Calculated properties

HSEsol run on Cu2 Lu1 S4 Sc1 (P3m1) finished: computed band gap E_g = 2.0 eV
r2SCAN run on LaNbO4 (I41/a) finished: computed band gap E_g = 4.7 eV [measured: LaNbO4 (monoclinic fergusonite, C2/c): band gap 4.35 eV (powder, UV-vis diffuse reflectance)]
HSE06 run on Mg4 O12 Si3 Ti1 (P1) finished: computed band gap E_g = 5.9 eV
r2SCAN run on FeO2 (iron dioxide) (P4_2/mnm) finished: computed band gap E_g = 0.6 eV
HSE06 run on LiInSe2 (lithium indium selenide) (P-4m2) finished: computed band gap E_g = 2.2 eV [measured: LiInSe2 (orthorhombic, Pna21): band gap 2.86 eV (direct)]
r2SCAN run on KLa2Pt3As3 (P3m1) finished: computed band gap E_g = 0.0 eV
GW (G0W0 from r2SCAN) run on As1 Ga1 O3 (R-3), start: r²SCAN finished: computed band gap E_g = 6.0 eV
r2SCAN+rVV10 run on O1 Rb1 Te2 V2 (P4/mmm) finished: computed band gap E_g = 0.0 eV